Simulation summary

Al₅Co₂Rh₃ (100) surface (space group C2/m), 18.0 Å film / SevenNet-0 (machine-learned potential) / surface energy 2.3 J/m2
AlFeBi₂O₆ (space group R3), Pb atom occupying a Bi lattice site (Pb(Bi)) (site 1 of 2), 1 in 8 / PBEsol / lattice constant a 5.461 Å / lattice constant c 13.51 Å / mean distance from the doped site to its 6 nearest neighbours 2.544 Å / change in volume per atom -0.804 %
Al₂Ga₃InN₆ (space group P3m1), neutral Ga vacancy defect (Vac(Ga)) (site 3 of 3), 36-atom cell / PW91 (remark: doubtful: the moment doesn't fit the electron count, so bands are partly filled on this k-mesh) / net spin moment of the cell 2.84 μB / largest spin moment on one atom 0.608 μB
Bi₅SbTe₉ (space group Cm) / PBE+D3(BJ) / mean spacing of the layers 10.09 Å
SiP (space group C2/m), two-dimensional (2D) nanosheet, 1 layer / LDA / electron affinity 4.2 eV
NbSSe (space group R3m), two-dimensional (2D) nanosheet, 2 layers / WC / density of states within about 0.2 eV of the Fermi level 0.893 states/eV per atom
In₂PSb (space group P4̄m2) / PET-MAD-S 1.6 (machine-learned potential) / formation energy -0.3 eV/atom
Zr3Ta2C5 (space group R-3m), (100) surface, 8.4 Å film / PET-OMAD-S (machine-learned potential) / surface energy 4.3 J/m2
MoReS4 (space group C2/m) / r²SCAN / density of states within about 0.4 eV of the Fermi level 0.394 states/eV per atom
CuPt-ordered AlInP₂, Pb atom occupying an In lattice site (Pb(In)), 1 in 7 / PBE / lattice constant a 4.057 Å / lattice constant c 20.11 Å / mean distance from the doped site to its 4 nearest neighbours 2.696 Å / change in volume per atom 1.514 %
1T-TaS₂, two-dimensional (2D) nanosheet, 1 layer / optB88-vdW / work function 5.3 eV [lab value: TaS2 (P-3m1): work function = 5.2 eV]
Hf₂S₂SeTe (space group Pm), two-dimensional (2D) nanosheet, 2 layers / PBE+D3(BJ) (remark: doubtful) / density of states within about 0.2 eV of the Fermi level 0.103 states/eV per atom
Si₃Ge₂Sn (112̄0) surface (space group P3m1), 8.1 Å film, hydrogen-capped / PET-OMat-S (machine-learned potential) / surface energy relative to the bulk and H2 molecules 0.125 J/m²
Ti₂ZrO (space group Cmmm) / PBE / lattice constant a 4.931 Å / lattice constant b 8.116 Å / lattice constant c 6.068 Å [lab value: a = 4.838, b = 8.147, c = 6.107 Å (diffraction, on the paper's own axes)]
AlGa₄P₂As₃ (112̄0) surface (space group R3m), 7.8 Å film / PBE (remark: doubtful: it includes the strain energy of another functional's geometry) / surface energy 0.6 J/m2
AgLiF₂ (100) surface (space group Pmn2₁), 9.4 Å film / HSEsol / calculated band gap 2.8 eV